Q: What does PBEsol give for Ti3SiO8 in #12?
A: The a-axis length is 8.937 Å, the lattice parameter b is 5.782 Å, the cell parameter along the c axis is 4.507 Å, the density is 4.274 g/cm3, the average nearest-neighbor distance ⟨dNN⟩ is 1.851 Å and the conventional-cell β is 90.15 degrees.

Q: What does PBE give for honeycomb IrNa2O3?
A: The a-axis length is 5.540 Å, the lattice parameter b is 9.571 Å, the cell parameter along the c axis is 5.643 Å, the density is 6.742 g/cm3, the average nearest-neighbor distance ⟨dNN⟩ is 2.142 Å and the conventional-cell β is 109.5 degrees.
In the lab, it shows a = 5.427, b = 9.395, c = 5.614 Å (monoclinic honeycomb, single crystal, x-ray diffraction, on the paper's own axes).

Q: What does PBE+D3(BJ) give for Bi2Te3 in #166 (+1.5% biaxial strain in the (0001) plane)?
A: The a-axis length is 4.450 Å, the cell parameter along the c axis is 29.64 Å, the density is 7.848 g/cm3, the average nearest-neighbor distance ⟨dNN⟩ is 3.115 Å, the d_min(Bi–first shell) is 3.081 Å and the distance from Bi to its farthest first-shell neighbor is 3.250 Å.
When unstrained Bi2Te3 (R-3m) is measured, a = 4.383, c = 30.487 Å (293 K, maximum-melting composition, slightly Bi-rich). When unstrained Bi2Te3 (tellurobismuthite, Bi2Te2S type, R-3m) is measured, the density is 7.862 g/cm³ (298 K, X-ray diffraction).

Task: estimate the LDA result for SnSi3Ge4 in R3m.
Answer: a-axis length 3.984 Å, cell parameter along the c axis 39.21 Å, density 4.560 g/cm3, average nearest-neighbor distance ⟨dNN⟩ 2.404 Å, d_min(Si–first shell) 2.364 Å and distance from Si to its farthest first-shell neighbor 2.422 Å

Task: estimate the PBE+U result for Na4MgFe3F12 in Im-3m.
Answer: a-axis length 8.161 Å

Q: What does r²SCAN give for GeSi2C2Sn in #8 (+0.5% uniaxial strain along [010])?
A: The a-axis length is 11.43 Å, the lattice parameter b is 3.499 Å, the cell parameter along the c axis is 5.027 Å, the density is 4.931 g/cm3, the average nearest-neighbor distance ⟨dNN⟩ is 2.022 Å and the d_min(Ge–first shell) is 2.302 Å.

Task: estimate the PBEsol result for Ga2InSb3 in #8.
Answer: a-axis length 22.99 Å, lattice parameter b 4.426 Å, cell parameter along the c axis 7.642 Å, density 5.607 g/cm3 and average nearest-neighbor distance ⟨dNN⟩ 2.673 Å

Q: What does PBE+U give for GaTlCo4O7 in #194?
A: The a-axis length is 3.387 Å and the cell parameter along the c axis is 32.90 Å.

Task: estimate the PBEsol result for CuAu-ordered GaInP2 (+1.5% uniaxial strain along [110]).
Answer: a-axis length 4.009 Å, cell parameter along the c axis 5.663 Å, density 4.499 g/cm3, average nearest-neighbor distance ⟨dNN⟩ 2.421 Å, d_min(In–first shell) 2.525 Å and distance from In to its farthest first-shell neighbor 2.525 Å

Q: What does r²SCAN give for YSc4InN6 in Cm (-1.5% uniaxial strain along [010])?
A: The a-axis length is 10.32 Å, the lattice parameter b is 4.544 Å, the cell parameter along the c axis is 6.552 Å, the density is 5.329 g/cm3, the average nearest-neighbor distance ⟨dNN⟩ is 2.230 Å and the d_min(N–first shell) is 2.207 Å.

Task: estimate the PBE+D3(BJ) result for BiVS4 in P-6m2 (+1.6% uniaxial strain along [11-20]).
Answer: a-axis length 3.414 Å, cell parameter along the c axis 11.87 Å, density 5.332 g/cm3, average nearest-neighbor distance ⟨dNN⟩ 2.564 Å, d_min(S–first shell) 2.416 Å and distance from S to its farthest first-shell neighbor 2.719 Å

Task: estimate the r²SCAN result for Ga3AlP4 in Cm.
Answer: a-axis length 12.80 Å, lattice parameter b 3.859 Å, cell parameter along the c axis 6.683 Å, density 3.679 g/cm3, average nearest-neighbor distance ⟨dNN⟩ 2.362 Å and conventional-cell β 100.0 degrees